DFT results

Q: What does HSE06 give for CsKAgSb (space group Ama2)?
A: The atomic volume is 39 Å^3/atom.

Task: estimate the optB86b-vdW result for ruthenium (Ru) (space group Cmcm).
Answer: atomic volume 13 Å^3/atom
As measured, Ru (P63/mmc) has a volume of 13.55 Å³/atom (diffraction).

Task: estimate the PBEsol result for In₄ZnMgO₈ (space group F-43m) (-2.25% [111] uniaxial strain).
Answer: atomic volume 13 Å^3/atom

Task: estimate the Stillinger-Weber (force field) result for Zn₄HgCdS₂Te₄ (space group C222).
Answer: atomic volume 27 Å^3/atom

Task: estimate the MACE-MPA-0 (machine-learned potential) result for Na₃TeO₄Cl (space group P-43m).
Answer: atomic volume 18 Å^3/atom

Task: estimate the HSE06 result for Ti6WMoC4 (space group R3m).
Answer: atomic volume 13 Å^3/atom

Task: estimate the r2SCAN+SOC result for CuRuHf₂ (space group Fm-3m) (+1.6% [110] uniaxial strain).
Answer: atomic volume 17 Å^3/atom

Q: What does PET-MAD-S 1.6 (machine-learned potential) give for NbZrHfN₃ (space group P-6m2)?
A: The atomic volume is 11 Å^3/atom.

Task: estimate the SevenNet-l3i5 (machine-learned potential) result for Cu₂PtNb (space group P4/mmm) (remark: doubtful: it relaxed to a cell whose proportions differ from the given one's by over 8%).
Answer: atomic volume 15 Å^3/atom

Task: estimate the vdW-DF-cx result for ZrHfGe₂As₂ (space group P4mm).
Answer: atomic volume 19 Å^3/atom

Task: estimate the PBEsol result for Pt₈CuCo (space group Cmmm).
Answer: atomic volume 14 Å^3/atom

Q: What does vdW-DF2 give for Ti₆C₃N₂ (space group C2/m)?
A: The atomic volume is 11 Å^3/atom.

Task: estimate the optB86b-vdW result for Al₆Co₄NbTa (space group I4/mmm) ((100) in-plane biaxial strain of +1%).
Answer: atomic volume 13 Å^3/atom

Task: estimate the LDA result for Pb₃CdTeSSe₂ (space group Amm2).
Answer: atomic volume 27 Å^3/atom

Task: estimate the PET-OMat-S (machine-learned potential) result for HfMg₄GeO₈ (space group F-43m).
Answer: atomic volume 11 Å^3/atom

Task: estimate the PBEsol result for AlInCu₂Ni₂Ti₂ (space group P-4m2).
Answer: atomic volume 13 Å^3/atom

Q: What does r2SCAN give for RbO₂Cl (space group Cmcm) ((001) in-plane biaxial strain of +0.5%)?
A: The atomic volume is 20 Å^3/atom.

Task: estimate the r2SCAN result for Cu₂SrBaP₂ (space group P-3m1).
Answer: atomic volume 22 Å^3/atom

Task: estimate the r2SCAN+rVV10 result for CaSr₅Ge₂O₂ (space group I4/mmm).
Answer: atomic volume 25 Å^3/atom

Task: estimate the HSE06 result for cesium iodide (CsI) (space group P6₃/mmc).
Answer: atomic volume 60 Å^3/atom
In the lab, CsI (Pm-3m) shows a volume of 47.62 Å³/atom (diffraction).

Q: What does PET-MAD-S 1.6 (machine-learned potential) give for NbTaAg₆S₈ (space group P-4m2)?
A: The atomic volume is 28 Å^3/atom.

Task: estimate the PBEsol result for AgScSe₂ (space group P3m1).
Answer: atomic volume 23 Å^3/atom

Q: What does LDA give for In2Ga2AlP5 (space group Imm2)?
A: The atomic volume is 22 Å^3/atom.

Q: What does MACE-MPA-0 (machine-learned potential) give for K (space group Im-3m) (+1% biaxial strain in the (001) plane)?
A: The atomic volume is 75 Å^3/atom.
In the lab, unstrained K (Im-3m) shows a volume of 71.77 Å³/atom (66 K, diffraction).

Task: estimate the r2SCAN+D3(BJ)-ATM+SOC result for BiAg₃K₃P (space group R3m).
Answer: atomic volume 28 Å^3/atom

Q: What does HSE06 give for AuCaSb (space group P6₃mc) (+1.2% [1-100] uniaxial strain)?
A: The atomic volume is 25 Å^3/atom.
Experimentally, unstrained AuCaSb (P63/mmc) has a volume of 23.85 Å³/atom (diffraction).

Task: estimate the PET-MAD-S 1.6 (machine-learned potential) result for MoCdSrBaO₆ (space group F-43m).
Answer: atomic volume 14 Å^3/atom

Task: estimate the MS1 result for PtV₄ (space group R-3m).
Answer: atomic volume 13 Å^3/atom

Task: estimate the WC result for PdMg₂O₄ (space group Cmmm).
Answer: atomic volume 11 Å^3/atom

Task: estimate the SevenNet-l3i5 (machine-learned potential) result for ThLi₂K₂S₄ (space group C2/m).
Answer: atomic volume 25 Å^3/atom

Q: What does SevenNet-l3i5 (machine-learned potential) give for cadmium selenide (CdSe) (space group P6₃/mmc)?
A: The atomic volume is 24 Å^3/atom.
Experimentally, CdSe (P63mc) has a volume of 28.05 Å³/atom (diffraction).

Task: estimate the mBEEF result for CuSrLiF₆ (space group P312) (+2.25% [1-100] uniaxial strain).
Answer: atomic volume 13 Å^3/atom